- BaZn3S4 (P3121, #152): r2SCAN+rVV10 cell volume per atom 22.3 Å^3/atom
- Cs5Ge3 (P-4b2, #117): r²SCAN ρ 2.76 g/cc, formation energy ΔE_cp relative to the most competing phases 40 meV/atom, cohesive energy (E_coh) 2.08 eV per atom, density of states at the Fermi energy 0.26 per eV per atom
- Mg10(CN2)9BrCl (P3m1, #156): HSE06 calculated bandgap 3.34 eV
- Cs2Al4Sb3Te2I (P-4m2, #115): r2SCAN+rVV10 ρ 4.53 g/cc, formation energy ΔE_cp relative to the most competing phases 24 meV/atom, cohesive energy (E_coh) 3.34 eV per atom
- Sc2WO6 (P212121, #19): r²SCAN modulus of elasticity in shear 72 GPa, Young's modulus E 190 GPa
- Nb3B4 (017) surface (Immm, #71): r²SCAN surface energy γ 3.09 J/m2
- scheelite-type YVO4 (I41/a): r²SCAN calculated bandgap 3.18 eV; vs experiment: YVO4 (zircon, I41/amd): band gap = 3.8 eV (single crystal, optical absorption and reflectance)
- LaCuAs2 (102) surface (P4/nmm, #129): r2SCAN+rVV10 surface energy γ 1.07 J/m2
- Ti2ReBe (Pmma, #51): GGA-PBEsol modulus of elasticity in shear 83 GPa, Young's modulus E 213 GPa
- MnCo10Ga4Al5 (I4/m, #87): r²SCAN (remark: the magnetic order is undecided) largest site-resolved magnetic moment 3.35 Bohr magnetons, volume magnetization μ_0M 0.29 T, absolute value of the spin polarization at E_F 43 %, E(lowest non-FM order) − E(FM) 1 meV per magnetic atom
- CeGaO3 (R-3c, #167): HSE06 calculated bandgap 3.69 eV
- GeOsSe (Pmn21), start: r²SCAN: G₀W₀@r2SCAN minimum direct G0W0 band gap (r2SCAN starting point) 1.24 eV, smallest vertical gap minus band gap by single-shot GW on r2SCAN orbitals 0.22 eV
- CsHfZrTi4GaSi9Te2 (Pmm2, #25): r2SCAN+rVV10 ρ 5.71 g/cc, formation energy ΔE_cp relative to the most competing phases 54 meV/atom, cohesive energy (E_coh) 5.14 eV per atom, density of states at the Fermi energy 0.19 per eV per atom
- Zn2InSbN4 (Pmn21, #31): r2SCAN+rVV10 calculated bandgap 0.52 eV
- Cr2MnGeC6Te2 (P3m1, #156): r²SCAN largest site-resolved magnetic moment 3.53 Bohr magnetons, volume magnetization μ_0M 0.20 T, absolute value of the spin polarization at E_F 6 %, E(lowest non-FM order) − E(FM) -87.7 meV per magnetic atom
- GeSi2O6 (Pnma, #62): HSE06 calculated bandgap 6.00 eV